Calculated properties

compound  symmetry  system  functional  remark  volume [Å³/atom]  observed
Ga2Se2Te  I41md, tetragonal  -  HSE  -  29.5  volume = 28.26 Å³/atom (diffraction)
SrCuGa  P4/nmm, tetragonal  -  r²SCAN  -  23.5  -
Rb2NiO2  I4/mmm, tetragonal  -  BEEF-vdW  -  24.5  volume = 22.82 Å³/atom (diffraction)
In3BN3P  P3m1, trigonal  -  GGA-PBEsol  -  14.7  -
Li2ReBr6  R-3, rhombohedral  -  r²SCAN+rVV10  not the ground state  25.3  -
Hg2PI2  P-1, triclinic  -  DFT-LDA  -  30.2  -
BaGaBi  P3m1, trigonal  -  GGA-PBEsol  -  32.5  -
SrCaAuSb  F-43m, cubic  -  N12  -  27.5  -
Li2CdSnTe4  I-42m, tetragonal  -  PET-OMat-S (machine-learned potential)  -  33.7  -
Mg4Cd2TeSe5  P1, triclinic  -  r²SCAN  -  28.2  -
SrNiAuCd  R3m, rhombohedral  -  MACE-MPA-0 (machine-learned potential)  -  24.3  -
Co3Ni  Pm-3m, cubic  external pressure of 1.5 GPa  DFT-LDA  -  10.0  -
SnF3  Fm-3m, cubic  -  GGA-PBEsol  -  20.5  -
MgZrPdAg  F-43m, cubic  -  EAM (force field)  -  18.8  -
vacancy-ordered double perovskite cesium tellurium chloride  -  -  PET-MAD-S 1.6 (machine-learned potential)  -  32.6  volume = 31.65 Å³/atom (diffraction)
BaCo2Cu  Cm, monoclinic  -  SevenNet-l3i5 (machine-learned potential)  -  19.7  -
RbK2H2F  I4/mmm, tetragonal  under biaxial strain of +0.75% in the (001) plane  GGA-PBEsol  -  22.2  -
In4P3Bi  Amm2, orthorhombic  -  PET-MAD-S 1.6 (machine-learned potential)  -  28.5  -
Mn2B  I4/mcm  at 8 GPa  GGA-PBEsol  -  8.3  Mn2B (I4/mcm) at ambient pressure: volume = 9.29 Å³/atom (diffraction)
MgAg3  I4/mmm, tetragonal  -  DFT-LDA  -  16.3  MgAg3 (Pm-3m): volume = 17.34 Å³/atom (diffraction)
Mg2Cd3Se3Te2  R3m, rhombohedral  uniaxial [0001] strain of -2.4%  HSE  -  30.2  -
CaTiPt2In  I-4m2, tetragonal  -  r²SCAN  -  20.7  -
Rb4SeTe  R-3m  -  GGA-PBEsol  -  45.8  -
CuGeNS  P63mc, hexagonal  -  GGA-PBEsol  -  19.6  -
MgLaAgSi2  F222  -  DFT-LDA  -  19.3  -
Sr7CaAs4  R3m, rhombohedral  -  r²SCAN+SOC  -  44.1  -
HgSnSe  Cmme  -  PET-OMAD-S (machine-learned potential)  -  25.9  -
Sc3CoAl3Si2  P-62m, hexagonal  -  MACE-MPA-0 (machine-learned potential)  -  16.3  -
Fr2CuAgO4  Amm2, orthorhombic  -  GGA-PBEsol  -  23.6  -
InGa2Al3P6  P3m1  -  HISS+SOC  -  21.0  -
CaTi2Ir3  P4/mmm, tetragonal  -  SCAN+rVV10  -  16.0  -
Ag2SnGeBr6  R3, rhombohedral  -  HSE  -  33.7  -